First-principles data

rhombohedral TaMo (space group R$\bar{3}$m, No. 166), neutral vacancy on the molybdenum sublattice (next to 6 Mo and 2 Ta), 32-atom host supercell, Ta-rich regime by rev-vdW-DF2 (remark: doubtful: it includes the strain energy of another functional's geometry) => formation energy E$_f$ 4.0 eV
galena (PbS), neutral sulfur interstitial, 32-atom host supercell, Pb-rich regime by PBE => formation energy E$_f$ 3.0 eV
monoclinic ordered Ta$_{0.5}$Nb$_{0.5}$P$_2$ (space group Cm, No. 8), neutral vacancy on the niobium sublattice, vs. pure elements, 36 atoms/cell by AM05 (remark: doubtful: it includes the strain energy of another functional's geometry) => formation energy E$_f$ 6.1 eV
Pd, neutral monovacancy, vs. pure elements, 27 atoms/cell by PET-OMat-S (machine-learned potential) => formation energy E$_f$ 1.1 eV [measured: Pd (Fm-3m): vacancy formation energy 1.85 eV (by positron annihilation)]
MgCdSn2O6 (space group R3), neutral Sn vacancy (site 2 of 2), 40-atom cell, from the pure elements by PBE => formation energy E$_f$ 10.1 eV
monoclinic ordered W$_{0.75}$Mo$_{0.25}$Si$_2$ (space group P2/m, No. 10), neutral vacancy on the tungsten sublattice (site 2 of 2), vs. pure elements, 24 atoms/cell by PBE => formation energy E$_f$ 3.0 eV
GeSb2Se2Te2, neutral Ge vacancy in a sheet, 28-atom cell, from the pure elements by MACE-MPA-0 (machine-learned potential) (remark: doubtful: it includes the strain energy of another functional's geometry) => formation energy E$_f$ 0.7 eV
WSe2 (space group P63/mmc), neutral Se vacancy, under -4.5% of biaxial strain in the (0001) plane, 24-atom cell, Se-rich by rev-vdW-DF2 => formation energy E$_f$ 2.1 eV
hexagonal ordered Hf$_{0.5}$Zr$_{0.5}$ (space group P$\bar{6}$m2, No. 187), neutral vacancy on the hafnium sublattice, 36-atom host supercell, Zr-rich regime by PET-OMat-S (machine-learned potential) => formation energy E$_f$ 2.3 eV
SnBiSbTe$_4$, neutral vacancy on the tin sublattice in a sheet, vs. pure elements, 28 atoms/cell by SevenNet-0 (machine-learned potential) => formation energy E$_f$ 0.7 eV
monoclinic ordered MgS$_{0.25}$Se$_{0.75}$ (space group Pm, No. 6), neutral vacancy on the sulfur sublattice, vs. pure elements, 32 atoms/cell by PBEsol => formation energy E$_f$ 4.2 eV
half-Heusler LiMgBi (space group F-43m), neutral Bi vacancy, 24-atom cell, from the pure elements by PBEsol => formation energy E$_f$ 2.8 eV